Calculated properties

Q: What does DFT-PBEsol give for Na4GaI2Cl3 (space group Cm) (remark: doubtful)?
A: The hole mass (harmonic mean over directions) is 2.751 m_e.

Task: estimate the DFT-r2SCAN result for PbGe (space group Imm2).
Answer: density of states within about 0.2 eV of the Fermi level 0.137 states/eV per atom

Task: estimate the PET-OMAD-S (machine-learned potential) result for cubic boron nitride ((111) plane strained biaxially by +0.5%).
Answer: mean lattice thermal conductivity at 300 K 784.2 W/(m K), lattice thermal conductivity across the c axis at 300 K 782.0 W/(m K), lattice thermal conductivity along the c axis at 300 K 788.5 W/(m K) and mean lattice thermal conductivity at 300 K with a single isotope of each element 1498 W/(m K)
In experiments on unstrained BN (cubic, F-43m), the thermal conductivity is 6 W/(cm K) (polycrystal), the thermal conductivity is 760 W/(m K) (300 K) and the thermal conductivity is 6 W/(cm K) (300 K).

Task: estimate the HSE03 result for MgSeS (space group Cm).
Answer: volume 22.5 Å³/atom

Task: estimate the SevenNet-l3i5 (machine-learned potential) result for LuCuO2 (space group P63/mmc).
Answer: bulk modulus 116 GPa

Task: estimate the DFT-r2SCAN result for CdZnTe2 (space group Pmc2_1).
Answer: highest zone-centre vibration of the computed cell 176.1 cm⁻¹

Q: What does DFT-r2SCAN give for PdCaF6 (space group R-3)?
A: The density is 3.804 g/cm³, the mean distance to the nearest neighbour is 1.957 Å, the lattice constant a is 5.183 Å, the lattice constant c is 14.66 Å and the mean distance from the Ca site to its 6 nearest neighbours is 2.269 Å.
In experiments on it, the density is 3.8 g/cm³ (LiSbF6 type, direct density measurement) and a = 5.19 Å (LiSbF6 type).

Q: What does N12-SX give for TiSi2-type RuAl2 (-3% equibiaxial strain in (001), other strain components zero)?
A: The computed band gap is 0.64 eV.
Experiment gives unstrained RuAl2 (Fddd) a band gap of 0.3 eV (polycrystal, 95% dense, Arrhenius fit of resistivity above 500 K).

Q: What does DFT-PBEsol give for tau-MnAl (space group P4/mmm) (+1% uniaxial strain along [100], other dimensions held)?
A: The computed band gap is 0.00 eV.

Task: estimate the MS-B86bl result for Cu3Ag3O2 (space group P1) (remark: doubtful: it includes the strain energy of another functional's geometry).
Answer: energy of mixing from Ag3O and Cu3O in the P-31m structure 20.64 meV/atom

Task: estimate the DFT-HSE06 result for CsK2RbAu2P2 (space group Pm) ((001) plane strained biaxially by +1%).
Answer: lattice constant a 6.389 Å, lattice constant b 6.559 Å, lattice constant c 6.360 Å, density 4.921 g/cm³, mean distance to the nearest neighbour 2.918 Å and shortest distance from Rb to its first shell of neighbours 3.464 Å

Task: estimate the SevenNet-0+D3(BJ) (machine-learned potential) result for MgZnSiO4 (space group Cmc2_1) (remark: doubtful: the cell and its end members may not have kept one structure).
Answer: energy of mixing from Mg2SiO4 and Zn2SiO4 in the Cmc21 structure -0.746 meV/atom

Task: estimate the PET-OMat-S (machine-learned potential) result for alpha-Sn (space group Fd-3m) (-0.5% biaxial strain in the (110) plane).
Answer: volume 36.6 Å³/atom
As measured, unstrained Sn (Fd-3m) has a volume of 34.19 Å³/atom (diffraction).

Task: estimate the rVV10 result for Cr3PtN (space group Pm-3m) (remark: not the ground state; doubtful).
Answer: density of states within about 0.2 eV of the Fermi level 1.571 states/eV per atom

Task: estimate the PBEsol on HSE06 bands+SOC result for In2SSe2 (space group Imm2).
Answer: electron mobility at 300 K (mean over directions) 283.3 cm²/(V s)

Task: estimate the AM05 result for CV2 (space group P-3m1).
Answer: lowest optical phonon at the zone centre (negative if imaginary) 225.4 cm⁻¹

Task: estimate the DFT-PBEsol result for Hf2Cr3Pt (space group R-3m).
Answer: elastic constant C33 337.8 GPa, elastic constant C44 89.14 GPa, Poisson's ratio (Hill average) 0.338, longitudinal speed of sound in a polycrystal 4.953 km/s, transverse speed of sound in a polycrystal 2.452 km/s and elastic Debye temperature 332.9 K

Task: estimate the r2SCAN+SOC result for CsRbH2Se2 (space group Pm).
Answer: hole mass (harmonic mean over directions) 0.940 m_e

Q: What does optB88-vdW give for SrCaIr4Ge4 (space group Cmmm) ((001) plane strained biaxially by +1%)?
A: The density of states within about 0.2 eV of the Fermi level is 0.281 states/eV per atom, the energy relative to the unstrained cell is 2.623 meV/atom and the mean in-plane stress, positive in tension is 2.207 GPa.

Task: estimate the DFT (LDA) result for LaAgMgCd4 (space group P4/mmm).
Answer: volume 23.1 Å³/atom

Q: What does DFT-r2SCAN give for CaH2CdO2Cl2 (space group P3m1)?
A: The lowest optical phonon at the zone centre (negative if imaginary) is 50.54 cm⁻¹, the mean electronic relative permittivity is 3.069, the long-wavelength refractive index (mean over directions) is 1.752 and the birefringence (extraordinary less ordinary index) is -0.044.

Q: What does DFT-HSE06 give for rutile GeO2 (space group P42/mnm)?
A: The volume is 9.3 Å³/atom.
As measured, it has a volume of 9.26 Å³/atom (diffraction).

Task: estimate the DFT-r2SCAN result for HgZnSSe (space group P3m1) ((0001) plane strained biaxially by +3%).
Answer: computed band gap 0.34 eV

Q: What does HSE03 give for InGa3BSb5 (space group R3m)?
A: The computed band gap is 0.00 eV.